First-principles data

Bi2Te3-type In2Te3, (0001) in-plane biaxial strain of +1.2% by r2SCAN+D3(BJ) => theoretical band gap 0.0 eV [measured: unstrained In2Te3 (α, F-43m): band gap = 1.2 eV (0 K)]
rhombohedral ZnHg4S5 (R3m), (10-10) in-plane biaxial strain of -1.6% by PBE+D3 => elastic strain energy 2.522 meV atom⁻¹, mean biaxial stress (tension positive) -1.007 GPa
orthorhombic ZnMgO2 (Pmc21) by PBE (remark: without LO-TO splitting) => highest-frequency Γ mode without LO–TO splitting 531 cm^-1
β-FeB by PBEsol => near-Fermi-level density of states (DOS, window half-width ≈ 0.2 eV) 0.810 states/eV per atom, spin polarisation in the vicinity of the Fermi level -72.82 %, max. atomic spin moment ms 1.225 μB [measured: ordered moment = 1.1 μB (for Fe, 4 K, magnetisation)]
CSi2O6 (C222) by PBE => effective mass of electrons 0.54 mₑ
hexagonal KO (P-62m) by PBE => calculated density 2.417 g/cm3, nearest-neighbor distance averaged over all atoms 2.109 Å, unit-cell parameter a 7.143 Å, c lattice constant 5.141 Å, average nearest-neighbor distance at the 6-coordinate K site 2.763 Å [measured: KO (Cmce): density = 2.4 g/cm³]
HfRuN2 (P-6m2) by PBE => theoretical band gap 0.0 eV
orthorhombic GaIn2P3 (Imm2), -2.4% axial strain in the [001] direction by r²SCAN => softest optical mode frequency at q = 0 (negative if unstable) 71.87 cm^-1
orthorhombic Sn2LaKO6 (Pmm2) by PBE => calculated density 6.116 g/cm3, nearest-neighbor distance averaged over all atoms 2.206 Å, unit-cell parameter a 4.098 Å, lattice parameter b 8.267 Å, c lattice constant 4.099 Å, average nearest-neighbor distance at the 6-coordinate Sn site 2.071 Å
rhombohedral HgCaMg2O4 (R3m), P = 15 GPa by PBE+D3(BJ) => relative volume change -8.799 %
tetragonal ZnNi2Nb (P4/mmm) by PET-OMat-S (machine-learned potential) => compression modulus 166 GPa
trigonal MgGeN2 (P3m1), shear strain of +4.5% between the [1-100] and [0001] directions by PET-MAD-S 1.6+D3(BJ) (machine-learned potential) => elastic strain energy 4.993 meV atom⁻¹, shearing stress 2.943 GPa
cubic TiBaO3, (111) in-plane biaxial strain of +2%, no out-of-plane cell relaxation by LDA => theoretical lowest direct band-gap energy E_dir 1.618 eV [measured: unstrained TiBaO3 (Pm-3m): band gap = 3.41 eV (thermal gap from high-temperature equilibrium conductivity (above 600 C), conductivity minimum vs PO2)]
InCu3O2 (Pmma) by PBE => formation energy per atom -0.4 eV atom⁻¹
B20 CoSi (P213), P = 4 GPa by MACE-MPA-0 (machine-learned potential) => mean atomic volume 11 Å³/atom
Cs2AuTiF6 (Fm-3m), at 3 GPa by LDA => theoretical band gap 0.0 eV
C15 CaAl2 (Fd-3m) by MACE-MPA-0 (machine-learned potential) => formation energy per atom -0.3 eV atom⁻¹ [measured: formation enthalpy = -100 kJ/mol]
trigonal MoTiN2 (P-3m1) by PBEsol => near-Fermi-level density of states (DOS, window half-width ≈ 0.2 eV) 0.264 states/eV per atom
orthorhombic ReW2O9 (Cmmm) by PBEsol => near-Fermi-level density of states (DOS, window half-width ≈ 0.4 eV) 0.136 states/eV per atom
tetragonal perovskite SnSrO3, P = 7.5 GPa by PBE => H − H(Pm-3m) -43.59 meV atom⁻¹
SrIn2As2 (P63/mmc), -3.6% uniaxial strain along [11-20] by PBEsol => softest optical mode frequency at q = 0 (negative if unstable) 29.50 cm^-1
tetragonal Bi3Sr2K5 (I4/mmm) by PBEsol (remark: doubtful: the gap is so narrow that the bands may be crossed or inverted) => theoretical band gap 0.0 eV
cubic BiCoZr (F-43m), -1.5% axial strain in the [001] direction by PBEsol => elastic strain energy 3.282 meV atom⁻¹, applied uniaxial stress (σ > 0 for tension) -3.654 GPa
Sr3MgCrO6 (C2/c) by PBE+U => max. atomic spin moment ms 2.060 μB
antifluorite Li2Te (Fm-3m), +1.5% uniaxial strain along [001] by PBE => elastic strain energy 0.566 meV atom⁻¹, applied uniaxial stress (σ > 0 for tension) 0.587 GPa
trigonal ZrSe2 (P-3m1), -1% axial strain in the [1-100] direction by PBE+D3(BJ) => theoretical band gap 0.0 eV [measured: unstrained ZrSe2 (1T, P-3m1): band gap = 1.1 eV]
cubic NbO (Pm-3m), (001) in-plane biaxial strain of +1% by MACE-MPA-0 (machine-learned potential) => softest optical mode frequency at q = 0 (negative if unstable) 50.20 cm^-1
Cs2Pb2ClBr5 (Fmm2), -2.4% biaxial strain in the (010) plane by LDA => mean atomic volume 35 Å³/atom
hexagonal AgF (P63/mmc) by WC (remark: doubtful) => near-Fermi-level density of states (DOS, window half-width ≈ 0.2 eV) 0.133 states/eV per atom
cubic Cr2CuS4 (Fd-3m), initialized in the I41/amd phase by MS2 (remark: doubtful: it includes the strain energy of another functional's geometry) => formation energy per atom -0.8 eV atom⁻¹
Ba2ScTaO6 (Pmm2), +1.5% uniaxial strain along [100] by PBE => elastic strain energy 2.373 meV atom⁻¹, applied uniaxial stress (σ > 0 for tension) 3.564 GPa
CsCl-type PtSc by PBEsol => mean atomic volume 17 Å³/atom [measured: volume = 17.48 Å³/atom (diffraction)]